Q: What does PBEsol+D3(BJ) give for C15 LaIr<sub>2</sub>?
A: The volume is 18.0 Å³ per atom.
In experiments on it, the volume is 18.92 Å³/atom (diffraction).

Q: What does r2SCAN give for Cu<sub>2</sub>ZnZrSSe<sub>3</sub> [P1]?
A: The volume is 22.2 Å³ per atom.

Q: What does AM05 give for MgAg<sub>2</sub>HfSe<sub>4</sub> [I-4]?
A: The volume is 26.7 Å³ per atom.

Task: estimate the r2SCAN result for ScPS<sub>2</sub> [C2/c].
Answer: volume 19.9 Å³ per atom

Q: What does PET-OMat-S (machine-learned potential) give for BaGdS2 [R-3m] (-2.4% biaxial strain in the (0001) plane)?
A: The volume is 26.2 Å³ per atom.

Task: estimate the PET-OMat-S (machine-learned potential) result for LaZn<sub>4</sub>Ga<sub>2</sub> [Cmmm].
Answer: volume 18.6 Å³ per atom

Q: What does r2SCAN give for stannite Cu<sub>2</sub>ZnGeSe<sub>4</sub>?
A: The volume is 21.8 Å³ per atom.
Measurements on Cu2ZnGeSe4 (I-42m) find a volume of 21.73 Å³/atom (diffraction).

Task: estimate the MACE-MPA-0 (machine-learned potential) result for CsPbInCl6 [P312] (-1.5% biaxial strain in the (0001) plane).
Answer: volume 39.2 Å³ per atom

Task: estimate the PBEsol result for alpha-Ta2C [P-3m1] (-1.5% biaxial strain in the (10-10) plane).
Answer: volume 13.4 Å³ per atom
Measurements on unstrained Ta2C (P-3m1) find a volume of 13.77 Å³/atom (293 K, diffraction).

Q: What does r2SCAN-L give for Ti<sub>3</sub>GaC [Pm-3m] ((001) biaxial strain, ε = +3%)?
A: The volume is 15.0 Å³ per atom.

Q: What does HSE12s+SOC give for Nb<sub>2</sub>V<sub>2</sub>B<sub>3</sub> [C2/m]?
A: The volume is 12.0 Å³ per atom.

Q: What does PET-OMAD-S (machine-learned potential) give for V2MoO8 [C2/m] (at 4 GPa)?
A: The volume is 12.1 Å³ per atom.
As measured, V2MoO8 (Cmm2) at ambient pressure has a volume of 13.18 Å³/atom (diffraction).

Task: estimate the PET-OMAD-S (machine-learned potential) result for In<sub>4</sub>Al<sub>3</sub>As<sub>6</sub>Sb [R3m].
Answer: volume 26.7 Å³ per atom

Q: What does PBEsol give for Ba5SrLa2In8 [I4/mmm]?
A: The volume is 34.1 Å³ per atom.

Q: What does r2SCAN-L give for Au<sub>3</sub>Al [I4/mmm]?
A: The volume is 17.1 Å³ per atom.

Task: estimate the HSE06 result for Zr4Pt2NiPd [Pm] (+1.6% biaxial strain in the (001) plane).
Answer: volume 18.5 Å³ per atom